DFT results

| compound | space group | system | functional | remark | result | lab value |
|---|---|---|---|---|---|---|
| O$_{3}$Pb$_{2}$ | R$\bar{3}$, #148 | - | r2SCAN+rVV10 | - | V/N 16.8 Å3/atom | O3Pb2 (P21/c): volume = 15.28 Å³/atom (diffraction) |
| PbRh$_{2}$Sn$_{3}$ | Fmm2, #42 | - | r2SCAN+rVV10 | - | V/N 20.1 Å3/atom | - |
| ordered AlP$_{0.5}$Sb$_{0.5}$ | Ama2, #40 | - | rSCAN | doubtful: it includes the strain energy of another functional's geometry | ΔE$_{f}$ -0.47 eV/atom | - |
| RbAu2PSe4 | I222 | +0.75% biaxial strain in the (001) plane | PBEsol | - | directionally averaged hole effective mass (harmonic mean) 0.479 mₑ; E$_{strain}$ 0.467 meV per atom; average in-plane stress (tensile positive) 0.356 GPa | - |
| ordered PbSi$_{0.6}$Ge$_{0.4}$ | Cm, #8 | - | HSE06 | - | V/N 30.2 Å3/atom | - |
| CO | Pnma, #62 | at p = 0.5 GPa | SCAN0 | - | computed min. direct gap 8.578 eV | - |
| Cd4HgS3Te2 | Cm | - | LDA | doubtful: the gap is so narrow that the bands may be crossed or inverted | computed band-gap energy 0.06 eV | - |
| B$_{4}$Cu$_{2}$Mo | Immm, #71 | +1.5% strain applied along the [010] axis | PBEsol | - | electronic DOS in a window of about ±0.2 eV centered on the Fermi energy 0.558 states/eV per atom; E$_{strain}$ 1.370 meV per atom; uniaxial tensile stress (negative in compression) 3.648 GPa | - |
| C$_{12}$H$_{4}$N$_{2}$Te$_{2}$ | P$\bar{1}$, #2 | - | rVV10 | doubtful | directionally averaged hole effective mass (harmonic mean) 2.592 mₑ | - |
| AlH$_{5}$Na$_{2}$ | P4/mmm, #123 | (110)-plane biaxial strain: +1.2% | r2SCAN+rVV10 | - | directionally averaged hole effective mass (harmonic mean) 0.911 mₑ; median energy of optical excitations 7.550 eV; E$_{strain}$ 0.713 meV per atom; average in-plane stress (tensile positive) 0.814 GPa | - |
| VHf3S4Te4 | P3m1 | - | TPSS | doubtful: it includes the strain energy of another functional's geometry | ΔE$_{f}$ -1.07 eV/atom | - |
| Al$_{2}$Ga$_{2}$InP$_{5}$ | C222$_{1}$, #20 | - | HSE12s | - | computed min. direct gap 2.267 eV | - |
| LiRuSiTa | F$\bar{4}$3m, #216 | - | r²SCAN | - | directionally averaged hole effective mass (harmonic mean) 0.603 mₑ; Hill-averaged shear modulus G$_{H}$ 98.76 GPa; aggregate Young's modulus Y (VRH) 254.2 GPa; stiffness matrix element C11 278.5 GPa; stiffness matrix element C12 159.4 GPa | - |
| CGaOY | P6$_{3}$mc, #186 | - | AM05 | - | ΔE$_{f}$ -1.33 eV/atom | - |
| CrPdPtRh | P4mm, #99 | (100)-plane biaxial strain: -3% | MACE-MPA-0 (machine-learned potential) | - | E$_{strain}$ 36.71 meV per atom; average in-plane stress (tensile positive) -13.78 GPa | - |
| LiGeBiTe3 | P3m1 | - | rev-vdW-DF2 | - | computed min. direct gap 0.991 eV | - |